Computed values

Within r2SCAN, the (110) surface of TaRhCu in Cmcm is found to have an E_surf of 2.47 J/m^2. The (111) face of bismuth osmium oxide (Bi3Os3O11) in #201 was studied in r2SCAN, where its WF equals 4.56 eV. barium cobalt iron nitride (Ba4CoFeN4) in #123 was studied in r2SCAN (remark: the magnetic order is undecided), where its net spin moment equals 0.49 μB/atom. Within r2SCAN+U, Pb2Mo2O(P2O7)2 in P-1 is found to have a cell volume per atom of 15.9 A^3/atom. barium lanthanum antimonide (Ba3La2Sb4) in #14 was studied in r2SCAN, where its formation enthalpy equals -1.40 eV per atom. Within r2SCAN+U, trititanium pentoxide in #5 is found to have a cell volume per atom of 10.9 A^3/atom. As measured, Ti3O5 (Cmcm) has a volume of 10.77 Å³/atom (diffraction). Within r2SCAN, Nb6Co9Sb8 in F-43m is found to have a computed SOC-corrected band gap of 0.38 eV. Within r2SCAN, SnFe2CdAg4O8 in #13 is found to have a calculated density of 6.89 g/cm³, a formation energy with respect to competing phases of 23 meV/atom and an E_coh per atom of 4.07 eV per atom. Within r2SCAN, the (101) face of lutetium yttrium cobalt carbide (LuYCo2C2) in #115 is found to have an E_surf of 1.91 J/m^2. CsK4GeO4(NH2) in C2 was studied in r2SCAN, where its formation enthalpy equals -1.33 eV per atom. Within r2SCAN, the (010) surface of Mn6CoGe in Amm2 is found to have an E_surf of 1.64 J/m^2. Within r2SCAN, Zr2SiN4 in #70 is found to have a computed energy gap of 1.04 eV.